Calculated properties

* Bi3SbTe6, 2D sheet, under an in-plane biaxial strain of +3.2%: HSE06@PBE calculated band gap Eg 0.97 eV
* CaTi2GeO6 (Fm-3m), at 3 GPa: optB88-vdW (remark: doubtful) harmonic mean of the directional hole effective masses 1.270 m_e
* Mg4CuGaO6 (P2/m), at 2 GPa: DFT-PBEsol average volume per atom 9.5 Å³ per atom
* Cd2STe (Cm, No. 8): DFT-PBEsol average volume per atom 29.2 Å³ per atom
* GaBNSb (R3m, No. 160), under an applied pressure of 12 GPa: DFT-PBE density of states within about 0.2 eV of the Fermi energy 0.138 states/eV per atom
* Si11C (Pm, No. 6), +1% biaxial strain in (001), no Poisson relaxation: DFT-r2SCAN calculated band gap Eg 0.00 eV
* AgCuIn (P3m1): DFT-r2SCAN density of states within about 0.2 eV of the Fermi energy 0.260 states/eV per atom, ⟨vF⟩ 11.17 10⁵ m/s
* GaInCu2O4 (P-3m1, No. 164): DFT-PBEsol average volume per atom 12.3 Å³ per atom
* Ge2BiSb3Te8 (Pm, No. 6): MACE-MPA-0 (machine-learned potential) average volume per atom 30.9 Å³ per atom
* Zn3CdO4 (P-43m, No. 215): DFT-PBEsol (remark: doubtful: the gap is so narrow that the bands may be inverted) electron effective mass m* 0.06 m_e
* InPr3O (Pm-3m, No. 221): MACE-MPA-0 (machine-learned potential) longitudinal wave velocity of the polycrystalline aggregate 4.387 km s⁻¹, isotropic aggregate VS 2.475 km s⁻¹, Debye temperature derived from elastic moduli 278.8 K
* NbHfO4 (R-3m, No. 166): DFT-r2SCAN density of states within about 0.4 eV of the Fermi energy 0.235 states/eV per atom
* PtTiS2Se2 (P2/m, No. 10): MACE-MPA-0+D3(BJ) (machine-learned potential) softest optical mode frequency at q = 0 (negative if unstable) -75.43 cm^-1
* MoTi (Cmmm, No. 65), +3% [001] uniaxial strain: DFT-PBE calculated band gap Eg 0.00 eV
* ZrSi4C5 (I-4, No. 82): PET-MAD-S 1.6 (machine-learned potential) polycrystalline shear modulus in the Voigt-Reuss-Hill approximation 101.3 GPa, E_VRH 259.9 GPa, c11 308.8 GPa, c12 127.8 GPa, c13 152.3 GPa, c33 312.9 GPa
* Re2Se3Te (P3m1, No. 156): PBE+D3(BJ) formation energy per atom -0.01 eV per atom
* AuAg3 (P4/mmm, No. 123): DFT-PBEsol formation energy per atom -0.03 eV per atom
* cubic CaCsBr3: DFT-r2SCAN (remark: doubtful) harmonic mean of the directional hole effective masses 1.390 m_e
* GeBi4Te7 (P-3m1, No. 164): DFT (LDA) (remark: doubtful: it includes the strain energy of another functional's geometry) formation energy per atom -0.17 eV per atom [experimental value: formation enthalpy -231.7 kJ/mol (powder, 298 K, EMF of concentration cells)]
* SnSi3O8 (P3, No. 143): DFT-PBEsol (remark: doubtful) calculated min. direct gap 3.484 eV
* Co4FeCrGe2 (R-3m, No. 166): PET-OMat-S (machine-learned potential) average volume per atom 11.9 Å³ per atom
* SnAgMgLi (F-43m, No. 216): WC formation energy per atom -0.30 eV per atom
* Mo6LiS8 (R-3): DFT-PBE theoretical density 5.059 g/cc, average nearest-neighbor distance ⟨dNN⟩ 2.426 angstrom, cell length a 9.365 angstrom, unit-cell parameter c 10.88 angstrom, average nearest-neighbor distance at the 2-coordinate Li site 2.406 angstrom
* Mn2BiScO6 (R3, No. 146), uniaxial [0001] strain of +3.6%, laterally clamped: DFT (LDA) magnetic moment 0.80 μB per atom
* SnGeSe4, 2D sheet: DFT-PBEsol average nearest-neighbor distance ⟨dNN⟩ 2.591 angstrom, geometric thickness (center to center of the outermost atoms) 3.123 angstrom, cell length a 3.686 angstrom, unit cell dimension b 6.398 angstrom, average nearest-neighbor distance at the 3-coordinate Se site 2.632 angstrom
* AuSbPF (P3m1): PBE+D3(BJ) average volume per atom 20.9 Å³ per atom
* MoNiCuAl (Pmmm): AM05 density of states within about 0.2 eV of the Fermi energy 1.045 states/eV per atom, ⟨vF⟩ 2.557 10⁵ m/s
* Li2AuAsTe4 (P-42m, No. 111), biaxial ε∥ = -0.8%, (110) plane: PBE+D4 density of states within about 0.2 eV of the Fermi energy 0.437 states/eV per atom, E(ε) − E(0) 0.311 meV atom⁻¹, average in-plane normal stress (+ tensile, − compressive) -0.163 GPa
* TiSc3O6 (P-62m, No. 189): HSEsol calculated band gap Eg 0.00 eV
* orthorhombic CaCl2 (Pnnm, No. 58): DFT-r2SCAN electron effective mass m* 0.90 m_e
* Ag3Sb (Pmm2, No. 25), -1% [001] uniaxial strain: r2SCAN+rVV10 average volume per atom 19.4 Å³ per atom [experimental value: unstrained Ag3Sb (Pmm2): volume 18.69 Å³/atom (diffraction)]
* Mo3Hf3C4Si2 (P-3m1, No. 164): DFT-PBEsol (remark: doubtful: it includes the strain energy of another functional's geometry) formation energy per atom -0.53 eV per atom